Computed values

| crystal | experiment | functional | formation energy from the elements [eV per atom] |
|---|---|---|---|
| tetragonal PbTiO<sub>3</sub> | formation enthalpy = -2.468 eV/atom (single crystal, 298 K, Knudsen effusion mass spectrometry with DSC heat capacities) | MACE-MPA-0+D3(BJ) (machine-learned potential) | -2.52 |